DFT results

crystal; space group; expt.; method; calculated smallest direct gap [eV]
Sr2V2O7; C2/m; Sr2V2O7 (P-1): band gap 2.97 eV (powder, UV-visible absorption edge); PBEsol0; 5.828